Calculated properties

compound; symmetry; system; theory; remark; result; experimental value
Ba3Ge2S7; P2_1/c; -; DFT-HSE06; -; calculated VBM–CBM gap 3.52 eV; -
(010) MgCd2Se3 surface; Imm2; -; the study of adsorption in HSE06+D4 (starting from r2SCAN+rVV10's structures); at this coverage; energy of adsorption of hydrogen from D4-corrected HSE06 1.60 eV; -
CsCl-type HoCd; -; -; DFT-r2SCAN; -; cell volume per atom 25.4 Å³ per atom; -
Ba2Pt2In; C2/c; -; r2SCAN+rVV10; -; cell volume per atom 27.1 Å³ per atom; -
Zn4Fe4Rh3TiO16; P-1; -; r2SCAN+U; -; "density 5.99 g/cm^3; energy relative to competing phases 19 meV/atom"; -
Ba; Im-3m; no spin; DFT-r2SCAN; -; cell volume per atom 65.0 Å³ per atom; Ba (Im-3m): volume = 62.50 Å³/atom (5 K, diffraction)
(110) Hf2TiSi2 surface; P4/mbm; -; DFT-r2SCAN; -; surface energy 2.45 J/m²; -
Pr2Ir3Al; P6_3/mmc; -; DFT-r2SCAN; 4f moments left out; magnetization M 0.00 μB per atom; -
LiZn2AlSe4; I-42m; -; RPBE; +1.67 eV on another face; DFT-RPBE adsorption energy E_ads of H 1.13 eV; -
Zn3N2; Ia-3; interstitial H atom (H_i); DFT-r2SCAN; -; "lattice volume expansion due to a single hydrogen interstitial 10.9 Å³; change in total cell magnetisation on addition of one hydrogen atom 0.00 μ_B"; -
Sr4CoO6; R-3c; -; r2SCAN+rVV10; -; cell volume per atom 13.9 Å³ per atom; -
CaCrO4; I4_1/amd; -; DFT-HSE06; -; "calculated minimum vertical gap between the valence and conduction bands 3.84 eV; density 3.15 g/cm^3; energy relative to competing phases -94 meV/atom"; density = 3.142 g/cm³ (chromatite, X-ray density from cell)